DFT results

We ran GGA-PBEsol on trigonal Hg<sub>5</sub>CdTe<sub>6</sub> (space group P3m1, no. 156) (-0.8% uniaxial strain along [0001]) and found that its lowest zone-center optical phonon frequency (negative if imaginary) is 14.74 cm⁻¹.
We ran BEEF-vdW on cubic AuCaSrP (space group F-43m, no. 216) and found that its lowest zone-center optical phonon frequency (negative if imaginary) is 81.59 cm⁻¹.
When Ag4Pt2InAl (space group P-6m2) is calculated with PET-OMAD-S (machine-learned potential), the lowest zone-center optical phonon frequency (negative if imaginary) is -29.02 cm⁻¹.
We ran r²SCAN on rhombohedral Ga<sub>5</sub>In<sub>3</sub>P<sub>2</sub>As<sub>6</sub> (space group R3m, no. 160) (+1.6% biaxial strain in the (0001) plane) and found that its lowest zone-center optical phonon frequency (negative if imaginary) is 27.71 cm⁻¹.
We ran r²SCAN on rhombohedral Lu<sub>4</sub>Ba<sub>3</sub>O<sub>9</sub> (space group R3, no. 146) (+1.2% biaxial strain in the (10-10) plane) and found that its lowest zone-center optical phonon frequency (negative if imaginary) is 28.84 cm⁻¹, its relative permittivity ε<sub>r</sub> (electronic contribution, averaged over directions) is 3.992 and its zero-frequency electronic refractive index (directional average) is 1.998.
When orthorhombic Al<sub>3</sub>B<sub>2</sub>As<sub>5</sub> (space group Imm2, no. 44) is calculated with PET-MAD-S 1.6+D3(BJ) (machine-learned potential), the lowest zone-center optical phonon frequency (negative if imaginary) is 85.27 cm⁻¹.
We ran GGA-PBEsol on rhombohedral Nb<sub>5</sub>Zr<sub>2</sub> (space group R-3m, no. 166) and found that its lowest zone-center optical phonon frequency (negative if imaginary) is 37.05 cm⁻¹.
When tetragonal NiGe (space group P4/nmm, no. 129) (-4.5% biaxial strain in the (110) plane) is calculated with r²SCAN, the lowest zone-center optical phonon frequency (negative if imaginary) is 103.8 cm⁻¹.
We ran GGA-PBEsol on tetragonal AgIr<sub>2</sub>In<sub>3</sub> (space group P4/mmm, no. 123) and found that its lowest zone-center optical phonon frequency (negative if imaginary) is 40.92 cm⁻¹.
When B2 AlRh (-1% biaxial strain in the (111) plane) is calculated with r²SCAN, the lowest zone-center optical phonon frequency (negative if imaginary) is 281.6 cm⁻¹.
When zinc-blende CdTe (+2% uniaxial strain along [001]) is calculated with r²SCAN, the lowest zone-center optical phonon frequency (negative if imaginary) is 135.3 cm⁻¹, the average lattice thermal conductivity at room temperature is 6.821 W m⁻¹ K⁻¹, the basal-plane (⊥ c) lattice thermal conductivity at room temperature is 6.731 W m⁻¹ K⁻¹, the lattice thermal conductivity parallel to c (300 K) is 7.000 W m⁻¹ K⁻¹ and the average lattice thermal conductivity of the isotopically pure crystal at room temperature is 6.973 W m⁻¹ K⁻¹. In the lab, unstrained CdTe (F-43m) shows a thermal conductivity of 0.06 W/(cm K) (298 K, approximate value) and a thermal conductivity of 7.5 W/(m K) (300 K). In the lab, unstrained CdTe (sphalerite, F-43m) shows a thermal conductivity of 5.85 W/(m K) (300 K).
When HBr phase III (at 1 GPa) is calculated with HSE06+D3, the lowest zone-center optical phonon frequency (negative if imaginary) is 47.77 cm⁻¹.
When orthorhombic RhZr<sub>2</sub>P (space group Amm2, no. 38) is calculated with GGA-PBEsol, the lowest zone-center optical phonon frequency (negative if imaginary) is 132.8 cm⁻¹.
We ran MACE-MPA-0 (machine-learned potential) on Pb4CdS3Se2 (space group I4mm) (+1.5% biaxial strain in the (110) plane) and found that its lowest zone-center optical phonon frequency (negative if imaginary) is -55.47 cm⁻¹.
We ran GGA-PBEsol on TaPt (space group P4/nmm) (+3% biaxial strain in the (100) plane) and found that its lowest zone-center optical phonon frequency (negative if imaginary) is 107.0 cm⁻¹.
We ran PET-OMat-S (machine-learned potential) on cubic FeBaO<sub>3</sub> (+2.4% biaxial strain in the (111) plane, other dimensions held) and found that its lowest zone-center optical phonon frequency (negative if imaginary) is 143.4 cm⁻¹.
When trigonal Al<sub>2</sub>CuPt<sub>3</sub> (space group P3m1, no. 156) (+3.6% biaxial strain in the (0001) plane) is calculated with r²SCAN, the lowest zone-center optical phonon frequency (negative if imaginary) is 36.96 cm⁻¹.
We ran GGA-PBEsol on rhombohedral InCaSeS (space group R3m, no. 160) (on the lattice of CaYSeS) and found that its lowest zone-center optical phonon frequency (negative if imaginary) is 96.78 cm⁻¹.
We ran r²SCAN+D3(BJ)-ATM on CsLuRuH6 (space group F-43m) and found that its lowest zone-center optical phonon frequency (negative if imaginary) is -277.1 cm⁻¹, its relative permittivity ε<sub>r</sub> (electronic contribution, averaged over directions) is 5.222, its zero-frequency electronic refractive index (directional average) is 2.285 and its linear birefringence (e-ray index minus o-ray index) is 0.000.
We ran r²SCAN on CuAu-I AlGaAs<sub>2</sub> and found that its lowest zone-center optical phonon frequency (negative if imaginary) is 89.77 cm⁻¹, its average lattice thermal conductivity at room temperature is 44.16 W m⁻¹ K⁻¹, its basal-plane (⊥ c) lattice thermal conductivity at room temperature is 45.87 W m⁻¹ K⁻¹, its lattice thermal conductivity parallel to c (300 K) is 40.75 W m⁻¹ K⁻¹ and its average lattice thermal conductivity of the isotopically pure crystal at room temperature is 45.03 W m⁻¹ K⁻¹. Experimentally, Al0.5Ga0.5As (alloy, F-43m) has a thermal conductivity of 11 W/(m K) (alloy).
When SnGe4Pb (space group P3m1) is calculated with PET-OMAD-S (machine-learned potential) (remark: metallic, and in good metals electrons carry most of the heat; the lattice part leaves out scattering by electrons, so may be too high), the lowest zone-center optical phonon frequency (negative if imaginary) is 27.11 cm⁻¹, the average lattice thermal conductivity at room temperature is 6.899 W m⁻¹ K⁻¹, the basal-plane (⊥ c) lattice thermal conductivity at room temperature is 7.553 W m⁻¹ K⁻¹, the lattice thermal conductivity parallel to c (300 K) is 5.590 W m⁻¹ K⁻¹ and the average lattice thermal conductivity of the isotopically pure crystal at room temperature is 7.110 W m⁻¹ K⁻¹.
We ran r²SCAN+D3(BJ) on monoclinic Ta<sub>2</sub>Zr<sub>2</sub>CN (space group P2/m, no. 10) and found that its lowest zone-center optical phonon frequency (negative if imaginary) is 90.73 cm⁻¹.
When rhombohedral PtNi (space group R-3m, no. 166) (on the lattice of RuPt) is calculated with GGA-PBEsol, the lowest zone-center optical phonon frequency (negative if imaginary) is 36.98 cm⁻¹.
We ran GGA-PBEsol on TaNiSi (space group F-43m) and found that its lowest zone-center optical phonon frequency (negative if imaginary) is 239.0 cm⁻¹, its electron-phonon coupling constant λ is 1.018 and its electron mean free path (EMFP) at room temperature is 1.719 nm.